First-principles data

Task: estimate the PBEsol, for the best-conducting or the mean polarisation result for tetragonal PtThP (space group I4₁md) (wavelength: 633, thickness: 10) (remark: above a zero of ε1 at 0.51 eV that is too damped to count).
Answer: ħω_p of the lowest plasmon (most conductive polarisation or polarisation average) 15.41 eV

Q: What does HSE06 hybrid DFT give for tetragonal ordered Cs₀.₂Rb₀.₆Na₀.₂H (space group P4/nmm)?
A: The calculated electronic band gap is 3.6 eV.

Q: What does PBEsol, from the optical spectrum give for cubic HgBa₂Te (space group Fm3̄m) (wavelength: 800, thickness: 10)?
A: The intraband plasma energy ħω_p is 3.74 eV.

Q: What does DFT (PBEsol) give for tetragonal Re₂BaP₂ (space group I4/mmm)?
A: The atomic volume is 20 Å³ per atom.

Task: estimate the linear response in PBEsol result for orthorhombic CuTeSe (space group Pmn2₁).
Answer: λe-ph 0.61

Q: What does r2SCAN meta-GGA give for In6S7 (space group P21/m)?
A: The calculated Kane energy at the minimum direct band gap is 0.00 eV and the calculated energy of the absorption threshold above the fundamental gap is 0.60 eV.

Task: estimate the DFT (PBEsol) result for Th2(CN2)N2 (space group Cmce) (remark: without LO-TO splitting).
Answer: highest phonon wavenumber at q = 0 (without LO–TO splitting) 1986 1/cm

Q: What does r2SCAN meta-GGA give for hexagonal dirubidium telluride (space group P6₃/mmc)?
A: The calculated Kane energy at the minimum direct band gap is 1.25 eV.

Task: estimate the r2SCAN+rVV10 result for 1T-tantalum(IV) telluride (space group P3̄m1).
Answer: atomic volume 27 Å³ per atom
In experiments on TaTe2 (C2/m), the volume is 26.32 Å³/atom (diffraction).

Task: estimate the DFT (PBEsol) result for GaSn8Ge (space group I-4).
Answer: average linear CTE at room temperature from full quasi-harmonic PBEsol calculations 5.9 ×10⁻⁶ K⁻¹ and PBEsol thermal expansion mode cancellation ratio −α_neg/α_pos at room temperature 39 %

Task: estimate the GW (G0W0 from r2SCAN) result for Sr2HfSnO6 (space group R-3) (start: r²SCAN).
Answer: calculated electronic band gap 6.6 eV

Task: estimate the r2SCAN+rVV10 result for hexagonal AuThSi (space group P6̄m2).
Answer: atomic volume 22 Å³ per atom
In the lab, it shows a volume of 21.81 Å³/atom (diffraction).

Q: What does r2SCAN+rVV10 give for tetragonal PtNaCs₂H₅ (space group P4/mmm)?
A: The net spin moment is 0.0 μB/atom.

Q: What does r2SCAN meta-GGA give for rhombohedral Zn₃SiO₅ (space group R3m)?
A: The mass per unit volume is 4.46 g/cc, the decomposition energy (negative if stable) is 152 meV/atom and the atomisation energy per atom is 4.56 eV atom⁻¹.

Task: estimate the r2SCAN+D4 result for tetragonal LaTeCl (space group P4/nmm).
Answer: mass per unit volume 5.86 g/cc and decomposition energy (negative if stable) -19 meV/atom

Task: estimate the r2SCAN+rVV10 result for InGeSbSe4 (space group R3m).
Answer: ΔHf -0.4 eV atom⁻¹

Task: estimate the HSE06 hybrid DFT result for monoclinic Pb₂B₂O₅ (space group C2/c).
Answer: calculated minimum direct band gap 3.23 eV

Q: What does HSE06 hybrid DFT give for LuSeCl (space group Pmmn)?
A: The calculated minimum direct band gap is 3.18 eV.

Q: What does r2SCAN with spin-orbit coupling give for RbAgBi3 (space group I4mm)?
A: The average spin splitting at the Fermi level (r2SCAN) is 267 meV.

Q: What does r2SCAN meta-GGA give for triclinic Li₃ScB₂O₆ (space group P1)?
A: The decomposition energy (negative if stable) is 22 meV/atom.

Q: What does r2SCAN meta-GGA give for β-magnesium diphosphate (space group C2/m)?
A: The net spin moment is 0.0 μB/atom.

Task: estimate the HSE06 hybrid DFT result for hexagonal AlInSiO₄ (space group P6₃).
Answer: calculated electronic band gap 4.4 eV

Task: estimate the r2SCAN+D4 result for monoclinic RhPS₄ (space group C2/m).
Answer: atomic volume 20 Å³ per atom

Q: What does r2SCAN meta-GGA give for monoclinic Zn₃Y₂P₄ (space group P2₁/m)?
A: The ΔHf is -1.0 eV atom⁻¹.